## C1 Fe7 In1 N1 (P4/nmm, tetragonal)
HISS results
remark: doubtful: the cells may be in different spin or electronic states, so their differences needn't come from the stated change
magnetization M: 1.87 μ_B/atom

## K2NiPbO4 (P2/m), spins ferromagnetic
WC results
magnetization M: 0.25 μ_B/atom

## Co7 Ir2 Ru3 (P3m1, trigonal)
BEEF-vdW results
magnetization M: 0.94 μ_B/atom

## Ni1 Pt7 (Fm-3m, cubic), FM
BEEF-vdW results
magnetization M: 0.27 μ_B/atom

## Cr1 Cs2 I6 In1 (Fm-3m, cubic)
PBEsol results
remark: not the ground state
magnetization M: 0.30 μ_B/atom

## ZrNbV2N4 (P4/mmm)
r2SCAN results
magnetization M: 0.50 μ_B/atom

## C1 Gd2 N2 O2 (P-3m1, trigonal), (0001) biaxial strain, ε = +1.5%
r2SCAN results
magnetization M: 2.00 μ_B/atom

## Mn2Fe2PtNi3 (C2/m)
HSEsol results
magnetization M: 0.00 μ_B/atom

## Fe1 N1 Zr2 (P63/mmc, hexagonal)
LDA results
magnetization M: 0.13 μ_B/atom

## NiVO4 (P2/c), at 4.5 GPa
PBEsol results
magnetization M: 0.15 μ_B/atom

## Co1 Fe1 Pd6 (P4/mmm, tetragonal)
LDA results
magnetization M: 0.87 μ_B/atom

## ordered CrTeCl0.5I0.5 (Pmm2, orthorhombic)
TM results
magnetization M: 1.01 μ_B/atom

## Fe2Ni (P-3m1)
PBEsol results
magnetization M: 1.97 μ_B/atom

## Co1 Cr1 Cu2 O4 (P-3m1, trigonal), uud state
r2SCAN results
magnetization M: 0.12 μ_B/atom

## Ge3 Pu1 (Pm-3m, cubic)
r2SCAN results
remark: not the ground state
magnetization M: 1.25 μ_B/atom

## Fe1 Mg2 N1 Pd1 (P4/mmm, tetragonal)
r2SCAN results
magnetization M: 0.61 μ_B/atom

## isoferroplatinum (FePt3), at p = 2.5 GPa
PBEsol results
remark: not the ground state
magnetization M: 1.07 μ_B/atom
observed: Fe0.25Pt0.75 (alloy, Fm-3m) at ambient pressure: saturation moment per atom 0.94 μB (4.2 K, magnetization)

## Fe1 Zn6 (Fm-3m, cubic), (111) biaxial strain, ε = +3%
PBEsol results
magnetization M: 0.17 μ_B/atom

## LiMn2Rh3 (P4/mmm)
r2SCAN results
magnetization M: 1.27 μ_B/atom

## Cl1 Eu1 F1 (P4/nmm, tetragonal), +1% uniaxial strain parallel to [001]
r2SCAN results
magnetization M: 2.33 μ_B/atom

## MoNi7 (Fm-3m)
r2SCAN results
magnetization M: 0.27 μ_B/atom

## L12 PtNi3 (Pm-3m), +2% biaxial strain in the (111) plane
PBEsol results
magnetization M: 0.60 μ_B/atom
observed: unstrained PtNi3 (Cu3Au type, Pm-3m): saturation moment per atom 0.415 μB (0 K, ordered state)

## F6 K1 Rh1 (R-3, rhombohedral)
rSCAN results
magnetization M: 0.25 μ_B/atom

## CrCo2PdN (P4/mmm), +0.8% uniaxial strain along [001]
r2SCAN results
magnetization M: 1.29 μ_B/atom